Computed values

Compound, Space group, Case, observed, Theory, Remark, Result
TaNb7As3P5, C2, -, -, hybrid DFT (HSE06), -, computed E_gap (HOMO-LUMO) 0.000 eV
Al3BNP3, Cm, "S incorporated on the N sublattice, 25% S", -, DFT (r2SCAN), -, unit-cell parameter a 11.78 angstrom; lattice parameter b 3.568 angstrom; c lattice constant 6.237 angstrom; average distance from the dopant site to its nearest neighbor 2.062 angstrom; change in cell volume per atom 3.460 %
Cu2Sb3, R-3c, "(10-11) surface, 14.0 Å film", -, hybrid DFT (HSE06), -, computed E_gap 0.00 eV
Ba3Ga2Si4, C2/m, -, -, hybrid DFT (HSE06), -, computed E_gap 0.00 eV
La3Ta2N6, I4/mmm, -, "volume 15.38 Å³/atom (293 K, diffraction)", DFT (PBEsol), -, atomic volume 14.9 Å³ per atom
thenardite-type Cd2SiO4, -, "(001) surface, 8.9 Å film", -, hybrid DFT (HSE06), -, average nearest-neighbor distance 1.810 angstrom; film thickness measured between the outermost atomic centers 7.529 angstrom; shortest interatomic contact 1.634 angstrom
cubic SrFeO3, -, "P incorporated on the O sublattice, 1 in 24", -, hybrid DFT (HSE06), -, density of states within about 0.4 eV of the Fermi energy 0.051 states/eV per atom; net spin magnetisation per cell 35.63 μB; largest atomic spin magnetic moment 4.071 μB
MgSnZn2O4, Cm, -, -, DFT (r2SCAN), -, unit-cell parameter a 12.21 angstrom; lattice parameter b 3.341 angstrom; c lattice constant 5.583 angstrom
Mo3WO8F8, Imm2, -, -, rev-vdW-DF2, doubtful, effective mass of electrons 0.88 m₀
Ni2Ge, P63/mmc, "Zr incorporated on the Ni sublattice (14-fold site), 1 in 24", -, hybrid DFT (HSE06), -, density of states within about 0.4 eV of the Fermi energy 0.358 states/eV per atom
PdRuF6, R-3, "(10-10) surface, 7.2 Å film", -, optB88-vdW, doubtful, electron work function 6.22 eV
ordered InSe0.125S0.875, Pm, "Br incorporated on the S sublattice (site 1 of 7), 1 in 14", -, DFT (r2SCAN), -, substitution energy E_sub 0.98 eV
Ca2Pd2In3, C2/m, "(100) surface, 9.5 Å film", -, DFT (r2SCAN), -, surface formation energy 0.85 J m-2
Mg2CoBr6, P-31m, "sheet, 2 layers", -, vdW-DF2, -, ionization potential (IP) 6.27 eV
AuO, C2/c, -, -, r2SCAN+rVV10, -, density of states within about 0.2 eV of the Fermi energy 0.192 states/eV per atom
Pd3Cu3Au2, Cmmm, -, -, DFT (PBEsol), doubtful: the cell and its end members may not have kept one structure, mixing energy relative to Pd3Cu5 and Pd3Au5 in the Cmmm structure -16.84 meV atom⁻¹
Co2Al5, P63/mmc, "Sn substituting for Al (next to 10 Al and 3 Co), 1 in 20", -, DFT (PBEsol), -, substitution energy E_sub 1.03 eV
Ni2AgSn, Ama2, "(010) surface, 9.6 Å film", -, hybrid DFT (HSE06), doubtful: it includes the strain energy of another functional's geometry, surface formation energy 1.08 J m-2
InGa2AlSb4, I-4, "neutral Sb-on-Al antisite, 32-atom cell, from the pure elements", -, hybrid DFT (HSE06), doubtful: it includes the strain energy of another functional's geometry, formation energy E_f 2.16 eV
TaRuCoZn, F-43m, "neutral antisite Ta on the Co sublattice, 32-atom cell", -, OFR2, -, density of states within about 0.4 eV of the Fermi energy 0.432 states/eV per atom
ordered Cd0.875Hg0.125S, P3m1, "neutral Cd vacancy (site 4 of 7), 48-atom cell, from the pure elements", -, DFT (PBEsol), doubtful, formation energy E_f 4.11 eV
Ca2RhNiGe2, P-4m2, "Ag substituting for Rh, 1 in 4", -, r2SCAN+rVV10, -, density of states within about 0.4 eV of the Fermi energy 0.679 states/eV per atom
KGa, Pnma, "neutral Ga vacancy, 32-atom cell", -, hybrid DFT (HSE06), -, computed E_gap (HOMO-LUMO) 0.000 eV
Ta4CrMn, P4/mmm, -, -, DFT (r2SCAN), -, unit-cell parameter a 3.107 angstrom; c lattice constant 9.739 angstrom; ρ_calc 14.67 g/cm^3; average nearest-neighbor distance 2.662 angstrom; average distance from Ta to its 14 nearest neighbors 2.927 angstrom